ZrNF (space group P42/mmc, tetragonal) | SevenNet-0 (machine-learned potential) | energy relative to the ordered F-43m structure: 150.6 meV per atom
α-quartz SiO2 (space group P3221) | GW (G0W0@PBEsol) | theoretical min. direct gap: 9.207 eV; vs measured: SiO2 (P42/mnm): optical gap = 8.75 eV (single crystal, 290 K, optical absorption threshold)
Y2HfTiO7 (space group Cm), -0.5% biaxial strain in the (100) plane | PBE (remark: doubtful: the k-points may have missed a band edge, or a crossing of bands) | electron effective mass m*: 4.05 m₀
Na3SbS4 (space group I-43m, cubic), -2% uniaxial strain along [111] | rev-vdW-DF2 (remark: doubtful: the differences between the cells may be largely numerical noise or rounding) | energy relative to the unstrained structure: -0.116 meV per atom | uniaxial tensile stress (negative in compression): -0.387 GPa